DFT results

ScF3 [Pm-3m]
functional: DFT-r2SCAN
magnetic moment per atom: 0.0 μB/atom

orthorhombic sodium calcium phosphate [#63]
functional: DFT-r2SCAN
magnetic moment per atom: 0.0 μB/atom

CoF2 [P42/mnm]
functional: DFT-HSE06
magnetic moment per atom: 0.0 μB/atom

tetragonal B2 C2 Sr1 [#140]
functional: DFT-r2SCAN
magnetic moment per atom: 0.0 μB/atom

orthorhombic NbNiH₃ (niobium nickel hydride) [#63]
functional: DFT-r2SCAN
magnetic moment per atom: 0.0 μB/atom

tetragonal Li₂BaSe₂ (lithium barium selenide) [#139]
functional: DFT-r2SCAN
magnetic moment per atom: 0.0 μB/atom

YZr3N4 [Cmmm]
functional: DFT-r2SCAN
magnetic moment per atom: 0.0 μB/atom

antifluorite Mg2Ge [Fm-3m]
functional: DFT-r2SCAN
magnetic moment per atom: 0.0 μB/atom

powellite (calcium molybdate)
functional: r2SCAN+U
magnetic moment per atom: 0.0 μB/atom

monoclinic Na₂CuF₄ (sodium copper fluoride) [#14]
functional: r2SCAN+U
remark: the magnetic order is undecided
magnetic moment per atom: 0.1 μB/atom

tetragonal Li1 Ni1 O4 Sb1 [#91]
functional: r2SCAN+rVV10
magnetic moment per atom: 0.0 μB/atom

half-Heusler ScPdBi [#216]
functional: DFT-r2SCAN
magnetic moment per atom: 0.0 μB/atom

cubic I1 Na3 O1 [#221]
functional: DFT-r2SCAN
magnetic moment per atom: 0.0 μB/atom

tetragonal Fe₅NiB₂ (iron nickel boride) [#140]
functional: DFT-r2SCAN
magnetic moment per atom: 1.6 μB/atom

orthorhombic RbKS (rubidium potassium sulfide) [#62]
functional: r2SCAN+rVV10
magnetic moment per atom: 0.0 μB/atom

orthorhombic K₃CoCl₅ (potassium cobalt chloride) [#62]
functional: r2SCAN+U+rVV10
magnetic moment per atom: 0.0 μB/atom

hexagonal BaAg₂Al₃ intermetallic [#191]
functional: DFT-r2SCAN
magnetic moment per atom: 0.0 μB/atom

211 MAX phase vanadium aluminum carbide
functional: DFT-r2SCAN
magnetic moment per atom: 0.0 μB/atom

ZrSn2Se4 [Pbam]
functional: r2SCANh
magnetic moment per atom: 0.0 μB/atom

triclinic B2 Ga1 Li3 O6 [#2]
functional: DFT-r2SCAN
magnetic moment per atom: 0.0 μB/atom

orthorhombic NaTa₃N₅ (sodium tantalum nitride) [#63]
functional: DFT-r2SCAN
magnetic moment per atom: 0.0 μB/atom

hexagonal CrNb₃S₆ (chromium niobium sulfide) [#182]
functional: r2SCAN+rVV10
magnetic moment per atom: 0.3 μB/atom
lab value: saturation moment per atom 0.268 μB (sqrt3 x sqrt3 Cr-intercalated 2H-NbS2, single crystal, 2 K, M(H) magnetometry)

Na2ZrBr6 [R-3]
functional: r2SCAN+rVV10
magnetic moment per atom: 0.0 μB/atom

tetragonal Mg2 P4 Si1 Sn1 [#82]
functional: DFT-r2SCAN
magnetic moment per atom: 0.0 μB/atom

monoclinic Ca1 Fe1 La1 O6 Sn1 [#7]
functional: r2SCAN+rVV10
magnetic moment per atom: 0.0 μB/atom

monoclinic Sr₂Hf₃O₈ (strontium hafnium oxide) [#12]
functional: DFT-HSE06
magnetic moment per atom: 0.0 μB/atom

rhombohedral Si1 Te1 Y2 [#166]
functional: DFT-r2SCAN
magnetic moment per atom: 0.0 μB/atom

orthorhombic BaRh₅As₃ (barium rhodium arsenide) [#63]
functional: DFT-r2SCAN
magnetic moment per atom: 0.0 μB/atom

hexagonal AlTa₃O₉ (aluminum tantalum oxide) [#188]
functional: DFT-r2SCAN
magnetic moment per atom: 0.0 μB/atom

Ag2AsSe3 [Imm2]
functional: DFT-r2SCAN
magnetic moment per atom: 0.0 μB/atom

Zr2TiN2 [R-3m]
functional: DFT-r2SCAN
remark: the magnetic order is undecided
magnetic moment per atom: 0.0 μB/atom

Cu6ZrWS8 [F-43m]
functional: r2SCAN+rVV10
magnetic moment per atom: 0.0 μB/atom